GFN1-xTB (tight binding) gives RePt9 (P-6m2) (P = 3 GPa) (remark: doubtful: it relaxed to a cell whose proportions differ from the given one's by over 8%) a mean atomic volume of 17.1 Å³/atom. PET-OMat-S+D3(BJ) (machine-learned potential) gives AgCu7O4 (R-3m) a mean atomic volume of 13.3 Å³/atom. PET-OMat-S (machine-learned potential) predicts that NaScZn4As4 (P2/m) has a mean atomic volume of 20.1 Å³/atom. rev-vdW-DF2 predicts that Na4Br3Cl (Pm-3m) (P = 1 GPa) has a mean atomic volume of 24.2 Å³/atom. DFT-PBE gives NiPd2In (F-43m) (P = 2 GPa) a mean atomic volume of 15.4 Å³/atom. PET-OMat-S (machine-learned potential) predicts that MnFe4Co3 (Pm) has a mean atomic volume of 11.5 Å³/atom. SevenNet-0 (machine-learned potential) gives InAgO (P-42m) a mean atomic volume of 20.9 Å³/atom. DFT-PBEsol predicts that Li2ZrWO6 (P4/m) has a mean atomic volume of 11.6 Å³/atom. r2SCAN+D3(BJ) predicts that Zr2TiSSe5 (Cm) (P = 4 GPa) has a mean atomic volume of 21.8 Å³/atom. DFT-PBE predicts that BC8 Si has a mean atomic volume of 18.5 Å³/atom. Measurements on Si (Ia-3) find a volume of 18.26 Å³/atom (diffraction). DFT-r2SCAN gives WC-type HfN a mean atomic volume of 11.8 Å³/atom. In experiments on HfN (Fm-3m), the volume is 11.53 Å³/atom (diffraction). PET-OMat-S (machine-learned potential) predicts that VCo2Ge (Fm-3m) has a mean atomic volume of 12.0 Å³/atom.